Simulation summary

GaAlPAs [#156], -1% equibiaxial strain in (0001) by PBEsol (remark: doubtful) -> static dielectric constant κ 12.3
CuPt-type GaAs₀.₅Sb₀.₅, in the unit cell of Al₂AsSb by PET-OMat-S (machine-learned potential) (remark: without LO-TO splitting) -> highest phonon wavenumber at q = 0 (without LO–TO splitting) 240 cm^-1
Ag₃Cu₃In₂ [#25], +1% uniaxial deformation along [100] by PBEsol -> longest Ag–X distance (X = first-shell neighbor) 3.177 angstrom, average Poisson strain -0.715 %
ZrO2 [Pca21], -1.2% biaxial strain in the (100) plane by rigid-ion Morse (force field) -> strain energy 5.509 meV/atom, mean in-plane stress σ∥ (positive = tensile) -6.454 GPa
ordered Sc₀.₅In₀.₅N [#123] by MACE-MPA-0 (machine-learned potential) -> Voigt–Reuss–Hill shear modulus 115.4 GPa, VRH-averaged elastic modulus E 285.4 GPa, second-order elastic constant C11 362.9 GPa, second-order elastic constant C12 75.87 GPa, second-order elastic constant C13 110.8 GPa, second-order elastic constant C33 306.9 GPa
C40 NbSi₂ [#181], +1.5% uniaxial deformation along [11̄00] by PET-OMat-S (machine-learned potential) -> strain energy 2.967 meV/atom, σ_uniaxial (tensile > 0) 4.155 GPa
MnRuAs [#189], -3% equibiaxial strain in (0001) by PBE -> total magnetic moment per atom 1.27 μB/atom; vs measured: unstrained MnRuAs (P-62m): net moment 1.32 μB/atom (from the saturation magnetisation)
HfCo4Al8 [I4/mmm] by MACE-MPA-0 (machine-learned potential) -> Voigt–Reuss–Hill shear modulus 83.91 GPa, VRH-averaged elastic modulus E 209.7 GPa, second-order elastic constant C11 298.3 GPa, second-order elastic constant C12 68.27 GPa, second-order elastic constant C13 57.07 GPa, second-order elastic constant C33 295.0 GPa
zinc-blende MnTe, at 3 GPa by LDA -> average volume per atom 25.9 Å^3/atom; vs measured: MnTe (P63/mmc) at ambient pressure: volume 25.70 Å³/atom (300 K, diffraction)
HgZnSe2 [P3m1], +1.6% biaxial strain in the (0001) plane by r2SCAN -> strain energy 3.683 meV/atom, mean in-plane stress σ∥ (positive = tensile) 1.435 GPa
SiGe [P-3m1] by PBE -> ΔHf 0.03 eV per atom
TiAlAs [#43] by MS2 -> calculated energy band gap 0.00 eV
LiAg₃Cl₂Br₂ [#99] by PBE0@PBE -> calculated lowest direct bandgap 4.689 eV
LiNbSe₃ [#5] by PBE -> density of states within about 0.4 eV of the Fermi energy 0.368 states/eV per atom, ΔE vs. C2/m order 39.95 meV/atom
In₄AsN₃ [#215] by PBEsol -> D_calc 6.568 g cm⁻³, average nearest-neighbor distance 2.251 angstrom, lattice constant a 5.262 angstrom, mean distance d_avg of the 3 nearest atoms from the In site 2.217 angstrom
ordered PtS₀.₅Se₁.₅ [#11] by PBE+D3(BJ) -> density of states within about 0.4 eV of the Fermi energy 0.220 states/eV per atom
Pb₃S₂Se [#156], at 4 GPa by MACE-MPA-0 (machine-learned potential) -> average volume per atom 31.1 Å^3/atom
CuPt-ordered In₀.₅Ga₀.₅As [#160], -0.5% equibiaxial strain in (0001) by HSE06 -> calculated lowest direct bandgap 0.225 eV; vs measured: In0.5Ga0.5As (alloy, F-43m): band gap 0.72 eV (polycrystal, 300 K, direct, n = 5e16 to 2.5e18 cm-3, photoconductivity)
SbNbF₈ [#12] by PBE+D3(BJ) -> mean distance d_avg of the 6 nearest atoms from the Nb site 1.957 angstrom
Y2ScInN4 [I4/mmm], -2% biaxial strain in the (110) plane by PBE -> calculated energy band gap 0.64 eV
Rb6SbPTe8 [Amm2] by r2SCAN -> me* 0.67 m₀
TiTaAl₂ [#156], -2.4% equibiaxial strain in (0001) by PBE -> strain energy 17.13 meV/atom, mean in-plane stress σ∥ (positive = tensile) -6.538 GPa
MgReAs2 [R3m] by PET-OMAD-S (machine-learned potential) -> ΔHf 0.37 eV per atom
LaScSi2O7 [C2], -3% biaxial strain in the (001) plane by PET-MAD-S 1.6 (machine-learned potential) -> strain energy 13.48 meV/atom, mean in-plane stress σ∥ (positive = tensile) -5.648 GPa